Relaxed structures from a DFT study of vanadium (V, which isn't a vacancy) on Dy's site in Dy2O3 (Ia-3)

They can include metastable forms and reference structures, such as a clean host or a free molecule. Learned potentials proposed many of the starting structures, and made any amorphous part.

A periodic cell (Dy31O48V, charge +2), relaxed in r2SCAN with forces of up to 0.15 eV/Å left:
80
Lattice="0 0 -10.5989 0 10.5989 0 10.5989 0 0" pbc="T T T"
V 0.005 0.02 -10.588
Dy 7.97 2.254 -10.579
Dy 2.656 2.992 -10.543
O 9.297 9.357 -9.82
O 3.838 1.381 -9.562
O 6.827 3.906 -9.569
O 1.489 6.733 -9.569
O 9.837 1.291 -9.368
O 1.233 9.831 -9.307
O 1.038 3.837 -9.22
O 6.354 6.815 -9.248
O 4.165 9.11 -9.24
O 6.735 1.033 -9.11
O 3.92 4.248 -9.103
O 9.236 6.427 -9.111
Dy 5.328 2.66 -8.29
Dy 0.021 7.976 -8.349
Dy 7.618 5.318 -7.954
Dy 8.339 10.566 -7.978
Dy 2.988 0.057 -7.948
Dy 2.309 5.331 -7.94
Dy 0.058 2.658 -7.606
Dy 5.279 7.951 -7.624
O 1.38 1.041 -6.761
O 9.244 4.246 -6.815
O 3.916 6.359 -6.788
O 6.691 9.563 -6.833
O 4.247 1.498 -6.68
O 6.358 3.814 -6.685
O 1.032 6.829 -6.694
O 9.565 9.105 -6.735
O 9.107 1.362 -6.437
O 1.497 3.922 -6.351
O 6.782 6.68 -6.362
O 3.783 9.245 -6.357
Dy 5.298 -0.001 -5.301
Dy 2.66 2.309 -5.27
Dy 7.949 2.978 -5.321
Dy 5.298 5.299 -5.303
Dy 10.596 5.304 -5.299
Dy 2.646 7.62 -5.285
Dy 7.938 8.284 -5.33
Dy 10.596 10.597 -5.303
O 6.814 1.353 -4.247
O 3.813 3.917 -4.243
O 9.097 6.676 -4.249
O 1.49 9.237 -4.176
O 1.032 1.49 -3.864
O 9.563 3.768 -3.908
O 4.238 6.783 -3.922
O 6.351 9.099 -3.926
O 3.907 1.033 -3.774
O 6.679 4.239 -3.82
O 1.352 6.356 -3.785
O 9.217 9.558 -3.841
Dy 5.316 2.647 -2.983
Dy 10.545 7.95 -2.983
Dy 2.977 5.281 -2.652
Dy 8.284 5.271 -2.663
Dy 7.611 10.541 -2.656
Dy 2.25 0.017 -2.626
Dy 10.568 2.624 -2.261
Dy 5.269 7.938 -2.316
O 1.361 4.164 -1.494
O 6.674 6.351 -1.502
O 3.867 9.567 -1.496
O 6.429 1.492 -1.365
O 4.244 3.785 -1.356
O 9.555 6.758 -1.383
O 9.359 0.771 -1.298
O 0.79 9.295 -1.248
O 9.104 3.863 -1.035
O 3.767 6.691 -1.039
O 6.758 9.218 -1.045
O 1.289 1.233 -0.761
Dy 7.947 7.614 -0.057
Dy 5.299 5.302 -0.004
Dy 10.596 5.298 -0.003
Dy 2.618 8.343 -0.035
Dy 5.297 10.596 -0.003

A periodic cell (Dy31O48V, atomic moments summing to 1.9 μB), relaxed in r2SCAN with forces of up to 0.11 eV/Å left:
80
Lattice="0 0 -10.5989 0 10.5989 0 10.5989 0 0" pbc="T T T"
Dy 7.993 2.254 -10.583
Dy 2.629 2.971 -10.577
O 9.2 9.286 -9.681
O 3.827 1.378 -9.557
O 6.813 3.92 -9.558
O 1.494 6.701 -9.568
O 9.676 1.394 -9.295
O 1.044 3.828 -9.223
O 6.352 6.812 -9.24
O 4.215 9.11 -9.233
O 1.312 9.681 -9.213
O 6.701 1.035 -9.107
O 3.925 4.252 -9.099
O 9.231 6.385 -9.113
Dy 0.018 8 -8.354
Dy 5.316 2.653 -8.295
Dy 2.97 0.024 -7.972
Dy 7.615 5.31 -7.959
Dy 8.347 10.581 -8.001
Dy 2.302 5.317 -7.947
Dy 0.021 2.629 -7.633
Dy 5.288 7.957 -7.618
O 1.377 1.044 -6.774
O 9.236 4.245 -6.815
O 3.923 6.353 -6.792
O 6.68 9.556 -6.818
O 4.25 1.502 -6.674
O 6.352 3.809 -6.677
O 1.04 6.816 -6.684
O 9.565 9.105 -6.706
O 9.109 1.367 -6.386
O 6.789 6.675 -6.355
O 3.785 9.238 -6.356
O 1.499 3.925 -6.35
Dy 5.298 0 -5.302
Dy 10.598 -0.001 -5.302
Dy 2.65 2.304 -5.284
Dy 7.956 2.982 -5.312
Dy 5.298 5.299 -5.302
Dy 10.598 5.299 -5.302
Dy 2.64 7.616 -5.293
Dy 7.946 8.293 -5.319
O 9.097 6.672 -4.255
O 6.812 1.361 -4.248
O 3.807 3.924 -4.25
O 1.488 9.232 -4.219
O 1.031 1.492 -3.896
O 9.556 3.781 -3.92
O 4.244 6.789 -3.927
O 6.346 9.097 -3.93
O 3.916 1.042 -3.787
O 6.673 4.245 -3.812
O 1.36 6.353 -3.789
O 9.22 9.555 -3.829
Dy 5.307 2.641 -2.986
Dy 10.575 7.969 -2.971
Dy 8.294 5.282 -2.657
Dy 2.249 0.016 -2.602
Dy 2.981 5.287 -2.646
Dy 7.626 10.574 -2.631
Dy 10.579 2.599 -2.25
Dy 5.282 7.945 -2.309
O 1.366 4.213 -1.491
O 6.67 6.345 -1.505
O 3.897 9.564 -1.497
O 9.282 0.922 -1.393
O 6.382 1.49 -1.371
O 4.245 3.786 -1.364
O 9.552 6.77 -1.381
O 0.926 9.199 -1.314
O 9.101 3.898 -1.036
O 3.783 6.678 -1.047
O 6.77 9.22 -1.047
O 1.393 1.309 -0.916
V -0.001 0.004 0
Dy 5.298 0 -0.003
Dy 5.298 5.3 -0.002
Dy 10.597 5.299 -0.002
Dy 7.968 7.627 -0.027
Dy 2.603 8.344 -0.021

A periodic cell (Dy31O48V, charge -2), relaxed in r2SCAN:
80
Lattice="0 0 -10.5989 0 10.5989 0 10.5989 0 0" pbc="T T T"
Dy 7.967 7.642 -10.583
Dy 2.54 2.912 -10.489
V 0.358 0.37 -10.233
O 3.933 1.402 -9.593
O 6.796 3.935 -9.56
O 1.496 6.71 -9.549
O 9.054 9.192 -9.464
O 9.549 1.468 -9.276
O 1.004 3.936 -9.196
O 6.328 6.807 -9.229
O 4.236 9.14 -9.221
O 6.707 1.05 -9.103
O 3.912 4.251 -9.077
O 9.223 6.344 -9.109
O 1.322 9.56 -9.142
Dy 5.327 2.654 -8.304
Dy 10.577 7.994 -8.322
Dy 2.913 0.108 -8.056
Dy 7.619 5.299 -7.958
Dy 8.315 10.588 -7.972
Dy 2.294 5.329 -7.945
Dy 0.109 2.541 -7.687
Dy 5.277 7.98 -7.612
O 9.239 4.253 -6.814
O 3.931 6.359 -6.786
O 6.671 9.559 -6.799
O 1.403 1.005 -6.664
O 4.251 1.521 -6.685
O 6.358 3.813 -6.668
O 1.038 6.798 -6.666
O 9.565 9.101 -6.638
O 9.141 1.377 -6.361
O 1.522 3.912 -6.348
O 6.791 6.678 -6.347
O 3.786 9.239 -6.345
Dy 5.28 0 -5.316
Dy 2.654 2.295 -5.27
Dy 7.981 2.987 -5.322
Dy 0 5.282 -5.32
Dy 5.303 5.303 -5.296
Dy 2.641 7.619 -5.301
Dy 7.949 8.292 -5.295
Dy 10.596 10.597 -5.269
O 6.808 1.37 -4.271
O 9.097 6.659 -4.268
O 1.488 9.222 -4.258
O 3.813 3.932 -4.24
O 1.051 1.495 -3.889
O 9.559 3.799 -3.927
O 4.252 6.791 -3.921
O 6.334 9.097 -3.939
O 3.935 1.039 -3.801
O 6.678 4.252 -3.808
O 1.37 6.327 -3.792
O 9.219 9.536 -3.789
Dy 5.298 2.642 -2.98
Dy 0.015 7.965 -2.959
Dy 7.641 0.015 -2.632
Dy 2.987 5.277 -2.618
Dy 8.292 5.304 -2.65
Dy 2.279 10.575 -2.608
Dy 10.587 2.627 -2.283
Dy 5.304 7.949 -2.307
O 9.19 1.136 -1.543
O 1.377 4.236 -1.458
O 6.66 6.332 -1.501
O 3.963 9.565 -1.499
O 6.341 1.488 -1.377
O 4.253 3.785 -1.36
O 9.535 6.81 -1.379
O 1.138 9.048 -1.413
O 6.81 9.22 -1.064
O 1.464 1.319 -1.041
O 9.101 3.962 -1.034
O 3.801 6.671 -1.04
Dy 7.988 2.281 -0.023
Dy 5.281 5.28 0
Dy 10.597 5.33 -0.002
Dy 2.627 8.316 -0.014
Dy 5.329 10.596 -0.001

A periodic cell (Dy31O48V, charge -2, atomic moments summing to 3.2 μB), relaxed in r2SCAN with forces of up to 0.12 eV/Å left:
80
Lattice="0 0 -10.5989 0 10.5989 0 10.5989 0 0" pbc="T T T"
Dy 8.003 2.269 -10.586
O 6.796 3.922 -9.561
O 1.493 6.679 -9.56
O 9.139 9.241 -9.592
O 3.815 1.373 -9.543
O 9.588 1.458 -9.242
O 1.057 3.816 -9.228
O 6.348 6.797 -9.235
O 4.237 9.11 -9.231
O 6.678 1.04 -9.107
O 3.931 4.254 -9.101
O 9.226 6.362 -9.111
O 1.357 9.59 -9.144
Dy 5.306 2.65 -8.29
Dy 0.014 8.004 -8.332
Dy 2.952 0 -7.971
Dy 2.311 5.306 -7.951
Dy 7.624 5.293 -7.967
Dy 8.328 10.586 -8.006
Dy -0.001 2.63 -7.648
Dy 5.301 7.963 -7.627
O 1.372 1.058 -6.785
O 9.232 4.251 -6.797
O 3.929 6.355 -6.799
O 6.676 9.556 -6.802
O 4.253 1.501 -6.669
O 6.354 3.802 -6.671
O 1.039 6.797 -6.679
O 9.554 9.102 -6.684
O 9.109 1.37 -6.362
O 6.796 6.668 -6.36
O 1.5 3.932 -6.346
O 3.803 9.233 -6.35
Dy 5.299 0.001 -5.304
Dy 2.649 2.311 -5.294
Dy 7.963 2.974 -5.299
Dy 0 5.297 -5.301
Dy 5.3 5.301 -5.301
Dy 2.633 7.625 -5.308
Dy 7.946 8.286 -5.307
Dy 0.001 10.596 -5.304
O 6.797 1.366 -4.252
O 9.102 6.667 -4.26
O 3.801 3.93 -4.246
O 1.489 9.226 -4.239
O 1.039 1.494 -3.922
O 9.555 3.799 -3.924
O 4.24 6.797 -3.933
O 6.34 9.103 -3.934
O 3.921 1.04 -3.804
O 6.668 4.241 -3.804
O 1.365 6.349 -3.804
O 9.223 9.546 -3.823
Dy 5.292 2.634 -2.976
Dy 10.593 7.972 -2.956
Dy 8.285 5.295 -2.654
Dy 2.268 0.015 -2.598
Dy 2.973 5.302 -2.637
Dy 7.644 10.594 -2.629
Dy 10.585 2.595 -2.273
Dy 5.293 7.947 -2.315
O 9.239 1.009 -1.462
O 1.369 4.238 -1.491
O 6.666 6.341 -1.498
O 3.917 9.556 -1.499
O 6.361 1.49 -1.375
O 4.25 3.803 -1.368
O 9.545 6.778 -1.376
O 1.009 9.139 -1.361
O 6.778 9.225 -1.055
O 1.456 1.358 -1.012
O 9.101 3.917 -1.046
O 3.798 6.677 -1.045
Dy 5.296 0.002 -0.005
Dy 2.629 2.953 -0.002
Dy 5.296 5.3 -0.001
Dy 10.595 5.297 0
Dy 7.971 7.645 -0.006
Dy 2.594 8.328 -0.016
V 10.597 10.597 -0.003

A periodic cell (Dy31O48V, charge -1, atomic moments summing to 2.7 μB), relaxed in r2SCAN with forces of up to 0.13 eV/Å left:
80
Lattice="0 0 -10.5989 0 10.5989 0 10.5989 0 0" pbc="T T T"
Dy 7.997 2.261 -10.594
Dy 2.622 2.965 -10.593
O 3.821 1.378 -9.554
O 6.804 3.923 -9.558
O 1.493 6.682 -9.567
O 9.129 9.237 -9.588
O 9.585 1.468 -9.24
O 1.046 3.821 -9.223
O 6.349 6.806 -9.236
O 4.246 9.113 -9.229
O 6.681 1.034 -9.107
O 3.929 4.256 -9.096
O 9.225 6.351 -9.115
O 1.359 9.586 -9.133
Dy 5.31 2.648 -8.299
Dy 0.006 7.998 -8.34
Dy 2.964 0.009 -7.978
Dy 2.3 5.311 -7.953
Dy 7.613 5.302 -7.963
Dy 8.336 10.591 -8.001
Dy 0.008 2.623 -7.636
Dy 5.295 7.96 -7.616
O 1.377 1.047 -6.779
O 9.232 4.248 -6.809
O 3.926 6.349 -6.796
O 6.675 9.556 -6.807
O 4.255 1.505 -6.671
O 6.348 3.805 -6.674
O 1.042 6.804 -6.678
O 9.563 9.104 -6.685
O 9.112 1.372 -6.354
O 6.792 6.671 -6.352
O 3.791 9.233 -6.353
O 1.504 3.93 -6.345
Dy 5.298 0 -5.302
Dy 10.598 -0.001 -5.302
Dy 2.647 2.301 -5.29
Dy 7.959 2.985 -5.305
Dy 5.298 5.299 -5.302
Dy 10.598 5.299 -5.302
Dy 2.637 7.614 -5.299
Dy 7.949 8.297 -5.314
O 6.805 1.366 -4.251
O 3.804 3.927 -4.252
O 9.093 6.668 -4.26
O 1.485 9.226 -4.25
O 1.032 1.494 -3.919
O 9.555 3.793 -3.925
O 4.248 6.793 -3.93
O 6.341 9.094 -3.933
O 3.922 1.042 -3.796
O 6.67 4.249 -3.808
O 1.364 6.35 -3.795
O 9.219 9.552 -3.825
Dy 5.301 2.638 -2.987
Dy 10.588 7.975 -2.968
Dy 8.296 5.287 -2.651
Dy 2.26 0.007 -2.603
Dy 2.984 5.296 -2.641
Dy 7.632 10.589 -2.626
Dy 10.591 2.6 -2.264
Dy 5.287 7.95 -2.304
O 9.236 1.013 -1.471
O 1.371 4.247 -1.488
O 6.667 6.342 -1.507
O 3.915 9.565 -1.497
O 6.351 1.486 -1.375
O 4.247 3.792 -1.368
O 9.551 6.777 -1.38
O 1.012 9.13 -1.364
O 1.467 1.36 -1.015
O 9.103 3.916 -1.037
O 3.793 6.676 -1.045
O 6.776 9.22 -1.049
Dy 5.298 0 -0.003
V 10.598 0 -0.002
Dy 5.298 5.299 -0.002
Dy 10.597 5.299 -0.002
Dy 7.974 7.633 -0.011
Dy 2.599 8.337 -0.01

A periodic cell (Dy31O48V, charge +1, atomic moments summing to 1 μB), relaxed in r2SCAN with forces of up to 0.21 eV/Å left:
80
Lattice="0 0 -10.5989 0 10.5989 0 10.5989 0 0" pbc="T T T"
Dy 7.992 2.252 -10.564
Dy 2.636 2.984 -10.56
O 9.239 9.319 -9.735
O 3.828 1.383 -9.562
O 6.82 3.916 -9.56
O 1.483 6.737 -9.569
O 9.726 1.357 -9.315
O 1.234 9.8 -9.301
O 1.04 3.844 -9.223
O 6.348 6.819 -9.243
O 4.169 9.112 -9.237
O 6.705 1.036 -9.105
O 3.919 4.255 -9.104
O 9.23 6.406 -9.108
Dy 0.001 7.992 -8.358
Dy 5.318 2.662 -8.294
Dy 2.977 0.052 -7.96
Dy 7.611 5.317 -7.954
Dy 8.346 10.581 -7.996
Dy 2.3 5.33 -7.945
Dy 0.031 2.64 -7.628
Dy 5.278 7.959 -7.621
O 1.374 1.041 -6.772
O 9.236 4.248 -6.816
O 3.916 6.36 -6.79
O 6.677 9.56 -6.822
O 4.241 1.499 -6.684
O 6.35 3.814 -6.68
O 1.032 6.829 -6.69
O 9.564 9.109 -6.718
O 9.108 1.368 -6.402
O 1.499 3.931 -6.351
O 6.781 6.681 -6.357
O 3.775 9.248 -6.357
Dy 5.297 0.003 -5.302
Dy 10.593 0.003 -5.303
Dy 2.651 2.313 -5.28
Dy 7.952 2.983 -5.315
Dy 5.294 5.302 -5.302
Dy 10.595 5.301 -5.303
Dy 2.639 7.62 -5.288
Dy 7.938 8.295 -5.327
O 9.095 6.678 -4.251
O 6.814 1.358 -4.245
O 3.809 3.923 -4.246
O 1.488 9.237 -4.195
O 1.031 1.497 -3.884
O 9.558 3.776 -3.914
O 4.239 6.789 -3.924
O 6.348 9.106 -3.923
O 3.913 1.046 -3.781
O 6.674 4.246 -3.815
O 1.354 6.356 -3.787
O 9.217 9.561 -3.833
Dy 5.314 2.647 -2.983
Dy 10.556 7.961 -2.981
Dy 2.978 5.287 -2.65
Dy 8.287 5.277 -2.659
Dy 2.253 0.024 -2.62
Dy 7.617 10.557 -2.64
Dy 5.274 7.944 -2.313
Dy 10.578 2.609 -2.249
O 1.361 4.19 -1.496
O 6.67 6.351 -1.504
O 3.883 9.569 -1.501
O 6.412 1.488 -1.366
O 4.242 3.787 -1.36
O 9.552 6.767 -1.381
O 9.348 0.822 -1.314
O 0.859 9.261 -1.283
O 9.105 3.877 -1.035
O 3.769 6.691 -1.043
O 6.76 9.221 -1.045
O 1.338 1.272 -0.856
V 0.02 0 -0.013
Dy 5.297 0.004 -0.003
Dy 5.298 5.303 -0.004
Dy 10.595 5.303 -0.004
Dy 7.957 7.628 -0.038
Dy 2.609 8.347 -0.041

A periodic cell (Dy31O48V, charge +2), relaxed in r2SCAN with forces of up to 0.13 eV/Å left:
80
Lattice="0 0 -10.5989 0 10.5989 0 10.5989 0 0" pbc="T T T"
Dy 7.93 2.324 -10.593
Dy 2.597 3.007 -10.597
Dy 5.304 5.277 -10.596
Dy 7.957 7.615 -10.594
Dy 5.323 10.536 -10.588
O 6.786 3.925 -9.546
O 1.492 6.722 -9.531
O 9.195 9.234 -9.543
O 4.286 9.064 -9.303
O 3.495 1.123 -9.177
O 9.55 1.496 -9.229
O 1.03 3.837 -9.24
O 6.344 6.796 -9.227
O 6.632 1.044 -9.098
O 3.917 4.17 -9.093
O 9.234 6.36 -9.088
O 1.591 9.693 -8.898
Dy 10.587 7.907 -8.259
Dy 5.295 2.628 -8.213
Dy 2.321 5.3 -7.954
Dy 7.602 5.302 -7.952
V 2.792 0.001 -7.949
Dy 8.296 10.597 -7.949
Dy 5.294 7.969 -7.69
Dy 10.584 2.693 -7.642
O 1.588 0.906 -7
O 9.232 4.241 -6.817
O 3.915 6.427 -6.809
O 6.63 9.553 -6.804
O 6.345 3.802 -6.677
O 1.032 6.76 -6.663
O 9.551 9.101 -6.673
O 3.502 9.475 -6.722
O 4.282 1.532 -6.601
O 9.194 1.365 -6.36
O 1.493 3.877 -6.375
O 6.787 6.676 -6.356
Dy 5.321 0.061 -5.313
Dy 2.712 2.336 -5.284
Dy 7.959 2.984 -5.309
Dy 5.305 5.322 -5.31
Dy 10.591 5.282 -5.292
Dy 2.597 7.597 -5.307
Dy 7.932 8.278 -5.31
Dy 10.581 10.548 -5.26
O 6.794 1.357 -4.294
O 3.806 3.937 -4.252
O 9.114 6.676 -4.25
O 1.524 9.223 -4.255
O 1.054 1.489 -3.986
O 4.239 6.826 -3.951
O 9.548 3.795 -3.935
O 6.343 9.109 -3.931
O 3.941 1.041 -3.796
O 6.675 4.257 -3.823
O 1.39 6.352 -3.829
O 9.249 9.564 -3.805
Dy 5.309 2.656 -2.988
Dy 0.004 7.94 -2.971
Dy 2.326 -0.001 -2.652
Dy 7.597 0.002 -2.656
Dy 8.285 5.298 -2.651
Dy 2.998 5.3 -2.65
Dy 0 2.658 -2.335
Dy 5.304 7.944 -2.318
O 9.248 1.032 -1.494
O 1.389 4.244 -1.479
O 6.674 6.345 -1.484
O 3.942 9.562 -1.506
O 6.344 1.488 -1.373
O 4.24 3.772 -1.355
O 9.548 6.806 -1.37
O 1.055 9.109 -1.317
O 9.114 3.922 -1.051
O 3.806 6.664 -1.051
O 1.524 1.378 -1.05
O 6.795 9.245 -1.013
Dy 10.584 0.05 -0.043
Dy 10.592 5.316 -0.014
Dy 2.712 8.264 -0.019

A periodic cell (Dy31O48V, atomic moments summing to 1.9 μB), relaxed in r2SCAN:
80
Lattice="0 0 -10.5989 0 10.5989 0 10.5989 0 0" pbc="T T T"
Dy 0.04 0.031 -10.568
Dy 5.269 0.007 -10.561
Dy 2.639 2.972 -10.579
Dy 5.296 5.293 -10.598
Dy 7.952 7.621 -10.591
Dy 2.667 8.331 -10.559
O 6.79 3.93 -9.554
O 9.148 9.24 -9.554
O 1.503 6.694 -9.546
O 3.674 1.287 -9.425
O 9.547 1.506 -9.223
O 1.039 3.812 -9.233
O 6.327 6.813 -9.229
O 4.242 9.165 -9.192
O 6.663 1.05 -9.1
O 3.921 4.234 -9.099
O 9.231 6.365 -9.092
O 1.485 9.641 -9.011
Dy 5.269 2.616 -8.272
Dy 0.035 7.975 -8.285
Dy 8.296 0 -7.952
Dy 2.307 5.299 -7.951
Dy 7.605 5.3 -7.951
V 2.989 10.596 -7.952
Dy 0.037 2.623 -7.617
Dy 5.271 7.982 -7.631
O 1.484 0.959 -6.891
O 9.231 4.234 -6.811
O 3.921 6.366 -6.805
O 6.663 9.55 -6.802
O 4.243 1.433 -6.711
O 6.328 3.786 -6.674
O 1.04 6.787 -6.67
O 9.547 9.093 -6.68
O 3.67 9.313 -6.482
O 1.503 3.906 -6.356
O 9.147 1.359 -6.349
O 6.789 6.669 -6.348
Dy 2.667 2.267 -5.345
Dy 7.953 2.978 -5.311
Dy -0.001 5.289 -5.304
Dy 5.295 5.306 -5.306
Dy 2.639 7.627 -5.322
Dy 7.942 8.289 -5.302
Dy 0.04 10.569 -5.335
Dy 5.269 10.592 -5.341
O 6.778 1.36 -4.28
O 3.799 3.918 -4.267
O 9.107 6.671 -4.255
O 1.503 9.217 -4.235
O 1.046 1.488 -3.966
O 9.547 3.799 -3.934
O 4.246 6.812 -3.938
O 6.335 9.1 -3.93
O 3.924 1.031 -3.823
O 6.671 4.251 -3.812
O 1.373 6.346 -3.815
O 9.237 9.559 -3.817
Dy 5.292 2.644 -3.005
Dy 0.001 7.952 -2.982
Dy 2.309 0 -2.652
Dy 7.601 0.001 -2.652
Dy 2.988 5.3 -2.652
Dy 8.286 5.299 -2.652
Dy 0.001 2.647 -2.323
Dy 5.292 7.956 -2.299
O 9.238 1.04 -1.486
O 1.372 4.253 -1.49
O 6.671 6.349 -1.492
O 3.924 9.569 -1.481
O 6.335 1.499 -1.374
O 4.246 3.787 -1.365
O 9.547 6.801 -1.37
O 1.045 9.112 -1.338
O 1.504 1.383 -1.069
O 9.107 3.929 -1.049
O 3.8 6.681 -1.036
O 6.78 9.239 -1.025
Dy 7.943 2.311 -0.003
Dy 0 5.311 -0.001

A periodic cell (Dy31O48V, charge -2, atomic moments summing to 1.9 μB), relaxed in r2SCAN with forces of up to 0.13 eV/Å left:
80
Lattice="0 0 -10.5989 0 10.5989 0 10.5989 0 0" pbc="T T T"
Dy 5.287 5.326 -10.591
Dy 10.589 5.316 -10.589
Dy 7.966 7.621 -10.58
Dy 2.655 8.328 -10.562
Dy 5.265 0.006 -10.531
O 3.949 1.527 -9.77
O 6.79 3.945 -9.574
O 1.498 6.689 -9.555
O 9.12 9.241 -9.553
O 9.55 1.508 -9.234
O 1.035 3.809 -9.238
O 6.341 6.828 -9.223
O 4.19 9.121 -9.157
O 6.695 1.043 -9.089
O 3.913 4.296 -9.109
O 9.23 6.344 -9.101
O 1.378 9.65 -9.149
Dy 5.251 2.613 -8.315
Dy 0.096 8.026 -8.226
Dy 2.281 5.288 -7.954
Dy 7.606 5.307 -7.95
Dy 8.293 10.593 -7.944
V 2.677 10.146 -7.692
Dy 0.036 2.607 -7.611
Dy 5.267 7.989 -7.595
O 1.445 1.018 -6.861
O 9.229 4.224 -6.811
O 3.894 6.356 -6.811
O 6.674 9.563 -6.798
O 6.363 3.832 -6.691
O 0.96 6.654 -6.688
O 9.47 9.067 -6.681
O 4.365 1.592 -6.593
O 9.146 1.345 -6.356
O 1.5 3.884 -6.346
O 6.777 6.678 -6.34
O 3.876 9.238 -6.259
Dy 2.552 7.666 -5.412
Dy 0.129 10.484 -5.404
Dy 5.306 0.035 -5.331
Dy 2.682 2.271 -5.343
Dy 7.945 2.97 -5.33
Dy 5.272 5.306 -5.319
Dy 10.593 5.255 -5.293
Dy 7.935 8.287 -5.286
O 3.789 3.929 -4.265
O 6.816 1.384 -4.245
O 9.092 6.648 -4.249
O 1.519 9.198 -4.148
O 1.058 1.465 -3.958
O 9.518 3.774 -3.93
O 4.262 6.814 -3.939
O 6.356 9.119 -3.915
O 3.938 1.044 -3.777
O 6.661 4.262 -3.819
O 1.353 6.347 -3.833
O 9.247 9.53 -3.815
Dy 5.302 2.654 -2.99
Dy -0.001 7.949 -2.977
Dy 7.621 0 -2.654
Dy 2.993 5.338 -2.687
Dy 8.277 5.292 -2.65
Dy 2.312 0.009 -2.637
Dy 0.003 2.638 -2.34
Dy 5.294 7.969 -2.311
O 9.229 1.058 -1.503
O 1.354 4.284 -1.541
O 6.67 6.35 -1.497
O 3.925 9.559 -1.468
O 6.359 1.497 -1.381
O 4.264 3.863 -1.406
O 9.542 6.792 -1.37
O 1.031 9.106 -1.347
O 1.483 1.402 -1.067
O 9.104 3.925 -1.049
O 3.795 6.7 -1.047
O 6.813 9.226 -1.047
Dy 0.007 0.022 -0.001
Dy 7.938 2.31 -0.001
Dy 2.663 3.02 -0.028

A periodic cell (Dy31O48V, charge -2, atomic moments summing to 3.3 μB), relaxed in r2SCAN with forces of up to 0.15 eV/Å left:
80
Lattice="0 0 -10.5989 0 10.5989 0 10.5989 0 0" pbc="T T T"
Dy 5.286 5.325 -10.592
Dy 7.948 7.615 -10.594
Dy 2.628 8.337 -10.568
Dy 5.253 0.005 -10.518
O 3.956 1.529 -9.755
O 6.799 3.953 -9.569
O 1.491 6.673 -9.573
O 9.087 9.236 -9.566
O 9.55 1.514 -9.244
O 1.034 3.808 -9.238
O 6.335 6.829 -9.222
O 1.294 9.602 -9.215
O 6.7 1.045 -9.088
O 3.913 4.305 -9.111
O 9.238 6.363 -9.104
O 4.156 9.119 -9.132
Dy 5.261 2.626 -8.314
Dy 0.061 7.999 -8.267
Dy 8.308 0 -7.954
Dy 2.286 5.298 -7.958
Dy 7.611 5.317 -7.95
V 2.67 10.021 -7.71
Dy 0.052 2.597 -7.617
Dy 5.265 7.995 -7.572
O 1.426 1.001 -6.829
O 9.244 4.233 -6.82
O 3.907 6.331 -6.803
O 6.698 9.568 -6.806
O 6.389 3.855 -6.694
O 0.977 6.696 -6.68
O 9.517 9.077 -6.678
O 4.434 1.685 -6.543
O 1.509 3.893 -6.351
O 9.136 1.357 -6.35
O 6.782 6.685 -6.336
O 3.94 9.197 -6.154
Dy 2.692 2.263 -5.356
Dy 2.604 7.636 -5.369
Dy 0.096 10.53 -5.377
Dy 5.321 0.055 -5.341
Dy 7.949 2.982 -5.328
Dy 5.279 5.291 -5.32
Dy 10.596 5.26 -5.304
Dy 7.941 8.296 -5.292
O 3.79 3.928 -4.251
O 9.093 6.652 -4.261
O 6.834 1.395 -4.223
O 1.504 9.203 -4.201
O 1.048 1.468 -3.948
O 9.528 3.787 -3.934
O 4.244 6.802 -3.94
O 6.366 9.116 -3.915
O 3.94 1.043 -3.778
O 6.664 4.261 -3.818
O 1.358 6.336 -3.823
O 9.24 9.543 -3.81
Dy 5.301 2.651 -2.985
Dy -0.001 7.947 -2.998
Dy 2.993 5.324 -2.668
Dy 8.276 5.295 -2.655
Dy 2.313 0.003 -2.65
Dy 7.606 10.598 -2.646
Dy 0 2.644 -2.338
Dy 5.283 7.972 -2.319
O 9.212 1.076 -1.521
O 1.353 4.277 -1.53
O 6.662 6.354 -1.508
O 3.921 9.559 -1.467
O 6.341 1.486 -1.366
O 4.261 3.853 -1.396
O 9.542 6.795 -1.38
O 1.026 9.113 -1.391
O 1.482 1.395 -1.075
O 9.098 3.932 -1.054
O 3.796 6.698 -1.042
O 6.791 9.218 -1.044
Dy 10.59 0.021 -0.021
Dy 7.929 2.314 -0.008
Dy 2.665 3.003 -0.015
Dy 10.59 5.306 0
